First-principles data

formula & symmetry & system & theory & remark & result & experiment \\
\hline
TiW$_3$S$_6$Te$_2$ & P3m1 & - & BEEF-vdW & - & volume 21.5 Å³/atom & - \\
Sr$_3$SSe$_2$ & Immm & - & DFT-PBEsol & - & volume 28.8 Å³/atom & - \\
Ta$_2$V$_4$CN$_2$ & C2 & at the lattice parameters of Ta$_2$Nb$_4$CN$_2$ & DFT (r2SCAN) & - & density of states within about 0.2 eV of the Fermi level 0.554 states/eV per atom & - \\
IrNiCu$_2$ & Pmm2 & - & hybrid DFT (HSE06) & - & density of states within about 0.2 eV of the Fermi level 0.646 states/eV per atom; mean Fermi velocity 4.109 10⁵ m/s & - \\
SnHfSiGeO7 & P1 & -1.2% uniaxial strain along [001] & AK13 & - & mean electronic relative permittivity 3.701; long-wavelength refractive index (mean over directions) 1.924 & - \\
Sn$_5$GeS$_2$Se$_2$Te$_2$ & Cm & - & hybrid DFT (HSE06) & - & mean electron mass 0.12 m_e & - \\
rock-salt InSe & Fm-3m & +1.5% biaxial strain in the (001) plane & PBEsol+SOC & doubtful: the k-mesh, or the interpolation on it, may be too coarse; without LO-TO splitting & top optical phonon 119 cm-1 & unstrained InSe (gamma (layered), R3m): highest zone-centre phonon 227 cm⁻¹ (Raman) \\
Mg2Cd3S5 & R-3m & +2% biaxial strain in the (10-10) plane & DFT (r2SCAN) & - & strain normal to the (10-10) plane -1.403 % & - \\